First-principles data

r2SCAN run on rock-salt ScP finished: ΔHf = -1.69 eV per atom; vs lab value: formation enthalpy = -343 kJ/mol (298 K, Knudsen effusion at 1767-2209 K)
r2SCAN run on CdAlSbSe (R3m) finished: ΔHf = -0.55 eV per atom
optB86b-vdW run on Mg₂In₂S₅ (P3̄m1) finished: ΔHf = -1.01 eV per atom
vdW-DF-cx run on Sn₅Se₆ (R3̄m) finished: ΔHf = -0.41 eV per atom
r2SCAN run on Zr₃Co₃Ga (Cmcm) finished: ΔHf = -0.32 eV per atom
r2SCAN run on Tl₂PbO₄ (Pnma) finished: ΔHf = -0.88 eV per atom
r2SCAN run on Mn₃Si (I4̄) finished: ΔHf = -0.20 eV per atom; vs lab value: Mn3Si (Fm-3m): formation enthalpy = -137 kJ/mol (298 K)
vdW-DF-cx run on LiCaAs (Pnma) finished: ΔHf = -1.11 eV per atom